We ran DFT-PBEsol on TiMoN2 (space group P-6m2) and found that its D(E) averaged from about 0.2 eV below to about 0.2 eV above E_F is 0.342 states/eV per atom, its average band velocity magnitude at E_F is 2.085 10⁵ m/s, its modulus of rigidity (Hill average) is 228.3 GPa, its Young's modulus E in the Hill approximation is 557.3 GPa, its elastic stiffness c11 is 616.3 GPa and its elastic stiffness c12 is 205.5 GPa.

When TiMo3 (space group P4/mmm) is calculated with PET-OMat-S (machine-learned potential), the V/N is 16 A^3/atom.

We ran PET-OMat-S (machine-learned potential) on MgSiO₃ ilmenite and found that its V/N is 9 A^3/atom. When MgSiO3 (R-3) is measured, the volume is 8.75 Å³/atom (diffraction).

We ran DFT-PBEsol on LaAu₂B₂ (space group No. 139) and found that its lowest optical-branch frequency at the BZ center (negative for an imaginary mode) is 44.41 1/cm.

We ran DFT (r2SCAN) on Ti₂TaNbC₄ (space group No. 123) and found that its V/N is 11 A^3/atom.

We ran HSE06@PBE on MgGeN₂ (space group No. 166) (+3% biaxial strain in (0001), no Poisson relaxation) and found that its computed band gap E_g is 3.1 eV. Experimentally, MgGeN2 (Pna21) has a band gap of 4.28 eV (film, optical transmittance).

When TaNbN (space group No. 156) is calculated with DFT-PBEsol, the V/N is 13 A^3/atom.

We ran DFT-PBE on WMoN (space group No. 119) (in the WMoC lattice) and found that its computed band gap E_g is 0.0 eV.